Calculated properties

We ran PBEsol on HfZrW2Mo2 (Imm2) and found that its mean atomic volume is 17.8 Å³/atom.

Measurements on unstrained ZnS (4-layer polytype, P63mc) find a volume of 19.81 Å³/atom (diffraction). When 4H-ZnS (under biaxial strain of -4.5% in the (0001) plane) is calculated with PBE, the mean atomic volume is 18.9 Å³/atom.

We ran r2SCAN on TlLuO₂ (R3̄m, no. 166) and found that its mean atomic volume is 16.2 Å³/atom.

When Fe₃Co₅ (Amm2, no. 38) (under biaxial strain of -2.4% in the (001) plane) is calculated with PBEsol, the mean atomic volume is 10.5 Å³/atom.

We ran PBE on Zr₂Ti₂VN₅ (R3̄m, no. 166) (under biaxial strain of -1.6% in the (0001) plane) and found that its mean atomic volume is 10.3 Å³/atom.

When ordered Hg₀.₈Zn₀.₂Te (R3m, no. 160) is calculated with PBEsol, the mean atomic volume is 33.2 Å³/atom.

As measured, unstrained Nb2O5 (C2/m) has a volume of 14.64 Å³/atom (diffraction). When R-Nb2O5 (C2/m) (-2% biaxial strain in the (001) plane) is calculated with LDA, the mean atomic volume is 13.3 Å³/atom.

We ran PBE on ordered Mg₀.₅Zn₀.₅Se (P4̄m2, no. 115) and found that its mean atomic volume is 25.3 Å³/atom.

Experiment gives NaSn2As2 (R-3m) at ambient pressure a volume of 25.55 Å³/atom (diffraction). We ran PET-OMAD-S (machine-learned potential) on NaSn2As2 (R-3m) (at 2 GPa) and found that its mean atomic volume is 24.2 Å³/atom.

We ran PBE on ordered Ca₀.₅Sr₀.₅ZrO₃ (Cmmm, no. 65) and found that its mean atomic volume is 13.9 Å³/atom.

When ordered PbHf₀.₅Ti₀.₅O₃ (P4/mmm, no. 123) (Pmmm initial structure) is calculated with MACE-MPA-0 (machine-learned potential), the mean atomic volume is 13.5 Å³/atom.

When InGaSe₃ (R32, no. 155) is calculated with PBE, the mean atomic volume is 24.4 Å³/atom.

When WMoAl10 (P312) (+1.5% uniaxial strain along [1-100]) is calculated with LDA, the mean atomic volume is 15.0 Å³/atom.

Experiment gives NbN (P63/mmc) a volume of 10.55 Å³/atom (diffraction). We ran PBE on anti-NiAs-type NbN and found that its mean atomic volume is 11.1 Å³/atom.

In experiments on unstrained PbF2 (Fm-3m), the volume is 18.02 Å³/atom (diffraction). When PbF₂ (Fm3̄m, no. 225) (under biaxial strain of +3% in the (111) plane) is calculated with BLYP, the mean atomic volume is 18.7 Å³/atom.

Measurements on HfO2 (P21/c) find a volume of 11.53 Å³/atom (diffraction). We ran MACE-MPA-0 (machine-learned potential) on HfO2 (P42/nmc) and found that its mean atomic volume is 11.3 Å³/atom.

As measured, Mo2N (I41/amd) has a volume of 11.76 Å³/atom (diffraction). We ran PBEsol on Mo2N (I41/amd) and found that its mean atomic volume is 11.8 Å³/atom.

We ran PBE on ordered Ta₀.₅Nb₀.₅N (P6̄m2, no. 187) and found that its mean atomic volume is 10.9 Å³/atom.

When YGaAl₆N₈ (C2/m, no. 12) is calculated with PBEsol, the mean atomic volume is 9.4 Å³/atom.

When Co₆TaGeSi (P6̄, no. 174) (ferromagnetic (0001) sheets with alternating magnetization) is calculated with PBEsol, the mean atomic volume is 11.4 Å³/atom.

We ran GFN1-xTB (tight binding) on ordered In₀.₅Ga₀.₅N (P3m1, no. 156) (P = 6 GPa) and found that its mean atomic volume is 14.1 Å³/atom.

When SnF2 (P212121) is measured, the volume is 18.11 Å³/atom (diffraction). When tetragonal SnF₂ is calculated with PBE, the mean atomic volume is 19.7 Å³/atom.

We ran PBE on Ba₂AlTaO₆ (P4/mmm, no. 123) and found that its mean atomic volume is 13.2 Å³/atom.

When NiAl (Pm-3m) is measured, the volume is 11.96 Å³/atom (diffraction). When B2 NiAl (Pm3̄m, no. 221) is calculated with PBE, the mean atomic volume is 12.1 Å³/atom.